Computed values

r2SCAN run on cubic SrZrO3 (Pm-3m) finished: incompressibility = 167 GPa [experimental value: SrZrO3 (Pnma): bulk modulus 157 GPa (powder, quoted from McKnight et al. and Knight and Bull)]
r2SCAN run on AuCu3-type YIn3 (Pm-3m), (111) surface finished: electron work function = 4.00 eV
r2SCAN run on Na2TeO4 (Pbcn) finished: V/N = 13.0 Å^3/atom [experimental value: volume 13.22 Å³/atom (diffraction)]
HSE06 run on Mg₂PN₃ (Cc) finished: theoretical bandgap energy = 4.75 eV [experimental value: Mg2PN3 (Cmc21): band gap 5.0 eV (powder, diffuse reflectance)]